BEEF-vdW gives Ag5Pt (Pmmm, no. 47) an electronic density of states near the Fermi level (within about 0.4 eV) of 0.322 states/eV per atom. HSE06 predicts that AlIn3 (P6_3/mmc, no. 194) has an electronic density of states near the Fermi level (within about 0.4 eV) of 0.398 states/eV per atom and a frequency of the highest optical mode at Γ in the computed cell of 136.3 cm^-1. rSCAN predicts that PVO4 (I4_1/amd, no. 141) has an electronic density of states near the Fermi level (within about 0.4 eV) of 0.246 states/eV per atom, a spin polarisation in the vicinity of the Fermi level of 100 % and a largest local spin magnetic moment μ_spin of 1.954 μ_B. Measurements on PVO4 (Cmcm) find an ordered moment of 0.8 μB (for V, 2 K, neutron powder diffraction). vdW-DF2 gives Pt4Pd4ZnAg (C2/m) an electronic density of states near the Fermi level (within about 0.4 eV) of 1.196 states/eV per atom. HSE06 predicts that La4Pd3O8 (I4/mmm) (+1.6% biaxial strain in the (001) plane, other dimensions held) has an electronic density of states near the Fermi level (within about 0.4 eV) of 0.134 states/eV per atom, a strain energy of 10.07 meV per atom and a mean in-plane stress (negative in compression) of 6.642 GPa. GGA-PBEsol gives Ba3Ti2S7 (I4/mmm, no. 139) (on the lattice of Ba3Hf2S7) an electronic density of states near the Fermi level (within about 0.4 eV) of 0.260 states/eV per atom. HSEsol gives In4NAs3 (Pmm2, no. 25) an electronic density of states near the Fermi level (within about 0.4 eV) of 0.028 states/eV per atom. GGA-PBEsol gives HfTiSn4 (I422, no. 97) an electronic density of states near the Fermi level (within about 0.4 eV) of 0.747 states/eV per atom. vdW-DF-cx predicts that SrMgCdInSn (C2, no. 5) has an electronic density of states near the Fermi level (within about 0.4 eV) of 0.261 states/eV per atom. BEEF-vdW predicts that Au3BiSe4 (I-42m, no. 121) has an electronic density of states near the Fermi level (within about 0.4 eV) of 0.663 states/eV per atom. GGA-PBEsol gives 9R-BaRuO3 (+1.8% shear strain between [1-100] and [11-20]) an electronic density of states near the Fermi level (within about 0.4 eV) of 0.589 states/eV per atom, a strain energy of 0.724 meV per atom and a shear stress τ of 0.944 GPa. r²SCAN predicts that HfIrCuAl (Imm2) has an electronic density of states near the Fermi level (within about 0.4 eV) of 0.534 states/eV per atom. MS-B86bl gives WNi3Zn2 (P4/mmm, no. 123) an electronic density of states near the Fermi level (within about 0.4 eV) of 0.527 states/eV per atom. r²SCAN+SOC gives Sr4NiPtCu2P4 (Imm2, no. 44) (-1% biaxial strain in the (001) plane) an electronic density of states near the Fermi level (within about 0.4 eV) of 0.315 states/eV per atom, a strain energy of 1.926 meV per atom and a mean in-plane stress (negative in compression) of -1.501 GPa. r²SCAN+rVV10 gives WCr2O8 (P-3m1) an electronic density of states near the Fermi level (within about 0.4 eV) of 0.311 states/eV per atom. GGA-PBEsol gives Mg2HfZr3In6 (I4mm) (at 3 GPa) an electronic density of states near the Fermi level (within about 0.4 eV) of 0.537 states/eV per atom. HSE06 predicts that W2V3MoCr2 (I4mm, no. 107) has an electronic density of states near the Fermi level (within about 0.4 eV) of 0.523 states/eV per atom, a Hill-averaged shear modulus GH of 84.25 GPa, a VRH Young's modulus of 228.7 GPa, a frequency of the highest optical mode at Γ in the computed cell of 356.0 cm^-1, a ΔE_mix vs. P4mm WMo2Cr and P4mm WV2Cr of -33.90 meV per atom and a Poisson's ratio (Hill) of 0.357. rVV10 predicts that MgSc2Zn (Cmmm, no. 65) has an electronic density of states near the Fermi level (within about 0.4 eV) of 0.988 states/eV per atom. HSE06 predicts that NbCrMo (Imma) has an electronic density of states near the Fermi level (within about 0.4 eV) of 0.681 states/eV per atom, a frequency of the highest optical mode at Γ in the computed cell of 380.1 cm^-1 and a ΔE_mix vs. Fd-3m NbCr2 and Fd-3m NbMo2 of 20.92 meV per atom. r²SCAN+rVV10 predicts that SnGe2Sb2Te6 (R3m) (at 6 GPa) has an electronic density of states near the Fermi level (within about 0.4 eV) of 0.249 states/eV per atom. HSE06 gives Ti4Bi2Sb5As (Amm2, no. 38) (+2.4% biaxial strain in the (010) plane, other dimensions held) an electronic density of states near the Fermi level (within about 0.4 eV) of 0.293 states/eV per atom, a strain energy of 16.81 meV per atom and a mean in-plane stress (negative in compression) of 4.992 GPa. HSE06 gives Cu3Ge (Pm-3m) an electronic density of states near the Fermi level (within about 0.4 eV) of 0.265 states/eV per atom. rev-vdW-DF2 predicts that NbVN2 (Pmm2) (1 + 1 superlattice) has an electronic density of states near the Fermi level (within about 0.4 eV) of 0.192 states/eV per atom. GW (G₀W₀@PBEsol) predicts that Mn3Fe (Pm-3m, no. 221) has an electronic density of states near the Fermi level (within about 0.4 eV) of 1.497 states/eV per atom.